{"formula": "Cr₂GaC", "sg": "C2/m", "xc": "DFT (PBEsol)", "remark": "doubtful: it relaxed to a cell whose proportions differ from the given one's by over 8%", "min. optical phonon freq. at Γ (imag. as negative) [cm^-1]": 114.5}
{"formula": "Mg₄NbPN₆", "sg": "Cm", "xc": "r2SCAN meta-GGA", "min. optical phonon freq. at Γ (imag. as negative) [cm^-1]": 183.8, "mean high-frequency relative permittivity": 4.710, "long-wavelength refractive index n∞ averaged over polarisation directions": 2.170}
{"formula": "RbCaH₂F", "sg": "P4/mmm", "case": "-0.8% strain applied along the [100] axis", "xc": "r2SCAN meta-GGA", "min. optical phonon freq. at Γ (imag. as negative) [cm^-1]": 73.48, "mean high-frequency relative permittivity": 2.647, "long-wavelength refractive index n∞ averaged over polarisation directions": 1.627}
{"formula": "InPO₄", "sg": "Cmcm", "case": "in the BiPO₄ lattice", "xc": "r2SCAN+D3(BJ)", "min. optical phonon freq. at Γ (imag. as negative) [cm^-1]": -36.03, "mean high-frequency relative permittivity": 3.575, "long-wavelength refractive index n∞ averaged over polarisation directions": 1.891, "measured": "unstrained InPO4 (orthorhombic, Cmcm): refractive index 1.623 (greatest principal value)"}
{"formula": "NaRa2O6Br", "sg": "Fm-3m", "xc": "optB88-vdW", "min. optical phonon freq. at Γ (imag. as negative) [cm^-1]": 92.99}
{"formula": "MgSn₂HgTe₄", "sg": "P2/m", "xc": "PET-OMAD-S (machine-learned potential)", "min. optical phonon freq. at Γ (imag. as negative) [cm^-1]": 28.33}
{"formula": "K₂SrMgBi₂", "sg": "P4̄m2", "xc": "AM05", "min. optical phonon freq. at Γ (imag. as negative) [cm^-1]": 45.03}
{"formula": "RuO₄", "sg": "I4̄2m", "case": "P = 1.5 GPa", "xc": "vdW-DF-C09", "min. optical phonon freq. at Γ (imag. as negative) [cm^-1]": 129.1}
{"formula": "NaTi₂BiO₆", "sg": "R3", "xc": "r2SCAN meta-GGA", "min. optical phonon freq. at Γ (imag. as negative) [cm^-1]": 93.10, "mean high-frequency relative permittivity": 5.918, "long-wavelength refractive index n∞ averaged over polarisation directions": 2.433, "double refraction (ne − no)": -0.217, "measured": "NaTi2BiO6 (alloy, R3c): refractive index 2.321 (film, transmission fringes)"}
{"formula": "HfZrRuN₃", "sg": "P3m1", "xc": "PET-OMat-S (machine-learned potential)", "min. optical phonon freq. at Γ (imag. as negative) [cm^-1]": 104.2}
{"formula": "Zr3PdAu5Al3", "sg": "Imm2", "xc": "DFT (PBEsol)", "min. optical phonon freq. at Γ (imag. as negative) [cm^-1]": 28.15}
{"formula": "Ti₃Ag", "sg": "Pm3̄n", "case": "(001) biaxial strain, ε∥ = -3%, ε⊥ = 0", "xc": "DFT (PBEsol)", "min. optical phonon freq. at Γ (imag. as negative) [cm^-1]": 127.6}
{"formula": "NbMnIrNi", "sg": "Pmmm", "xc": "r2SCAN meta-GGA", "min. optical phonon freq. at Γ (imag. as negative) [cm^-1]": 145.2}
{"formula": "V₂CGe", "sg": "R3m", "xc": "DFT (PBEsol)", "min. optical phonon freq. at Γ (imag. as negative) [cm^-1]": 146.8, "ρab (phonon-limited, 300 K) [μΩ·cm]": 17.70, "ρph(300 K) along c [μΩ·cm]": 33.12, "λep": 0.400, "electron mean free path λ (300 K) [nm]": 6.080, "measured": "V2CGe (P63/mmc): resistivity 21 μΩ cm (295 K)"}
{"formula": "CsRb₂Au₃P₂", "sg": "R3̄m", "xc": "DFT (PBEsol)", "min. optical phonon freq. at Γ (imag. as negative) [cm^-1]": 39.75}
{"formula": "Sr₄Te₃", "sg": "R3̄m", "case": "-1% strain applied along the [112̄0] axis", "xc": "PET-MAD-S 1.6 (machine-learned potential)", "min. optical phonon freq. at Γ (imag. as negative) [cm^-1]": 37.21}